formula & space group & system & method & remark & result & expt. \\
\hline
TiNiIrSn & I-4m2 & - & HSE06 hybrid DFT & - & E_f -0.72 eV atom⁻¹ & - \\
ordered Mg0.25Zn0.75O & P-43m & uniaxial strain ∥ [001]: -1.5% & PBEsol on HSE06 bands + spin-orbit coupling & - & isotropic average of the electron mobility at T = 300 K 237.6 cm²/(V s); electron mobility μe in the loading direction at T = 300 K 236.1 cm²/(V s); μn (⊥ stress, avg., 300 K) 238.4 cm²/(V s) & - \\
ordered Rb0.5Li0.5CuBr2 & I222 & - & DFT (PBEsol) & without LO-TO splitting & highest-frequency Γ mode without LO–TO splitting 308 cm^-1 & - \\
BeTe & F-43m & - & HSE12 & - & calculated smallest valence-to-conduction band gap at the same k-point 4.768 eV & smallest direct gap = 4.1 eV (zinc blende, 300 K, optical reflection) \\
fergusonite YNbO4 & C2/c & - & PET-MAD-S 1.6 (machine-learned potential) & - & atomic volume 12.3 Å3/atom & volume = 12.22 Å³/atom (diffraction) \\
CoCuAl5 & Cm & - & DFT-LDA & - & N(E) within ~0.2 eV of EF 0.444 states/eV per atom & - \\
Sr2AuP & R3m & lattice fixed to that of Ba2AuP & HSE06 hybrid DFT & - & calculated band-gap energy 1.29 eV & - \\
YScIn2N4 & P4/mmm & +3.6% biaxial strain parallel to (001), zero out-of-plane strain & DFT (PBEsol) & doubtful & lowest zone-center optical phonon frequency (negative if imaginary) -190.2 cm^-1 & - \\
Mg2PtAuGa & C2/c & - & DFT (PBEsol) & - & calculated band-gap energy 0.00 eV & - \\
C40 CrSi2 & P6222 & -3% equibiaxial strain in (0001) & HSE06 hybrid DFT & - & lattice parameter along the a axis 4.220 Å; c lattice constant 6.383 Å; volumetric mass density 5.474 g/cm3; average distance from each atom to its closest neighbor 2.429 Å; shortest Si nearest-neighbour distance 2.427 Å; longest Si bond length in the first coordination shell 2.453 Å & unstrained CrSi2 (C40, P6222): density = 4910 kg/m³; unstrained CrSi2 (γ hP9, P6222): a = 4.42 Å \\
Ge6SiC & P3m1 & +1.5% equibiaxial strain in (0001) & PET-OMAD-S (machine-learned potential) & - & lowest zone-center optical phonon frequency (negative if imaginary) 48.41 cm^-1 & - \\
Ga2Al2BP5 & R3m & +1.5% equibiaxial strain in (10-10) & r2SCAN meta-GGA & - & atomic volume 19.1 Å3/atom & - \\
Si4Se7S & P3m1 & - & r2SCAN+D4 & - & electron effective mass m* 0.38 m0 & - \\
Pb2SnS3 & Immm & - & r2SCAN meta-GGA & - & calculated smallest valence-to-conduction band gap at the same k-point 0.191 eV & - \\
ordered Mg0.5Cd0.5Se & P4/mmm & - & rSCAN & - & atomic volume 21.9 Å3/atom & - \\
Al4CN2O & I-42m & - & PET-OMAD-S (machine-learned potential) & - & direction-averaged lattice contribution to the thermal conductivity at 300 K 84.34 W/(m K); lattice thermal conductivity perpendicular to the c axis at 300 K 85.01 W/(m K); κL along the c axis at 300 K 83.00 W/(m K); average κL at 300 K (isotopically pure) 84.47 W/(m K) & - \\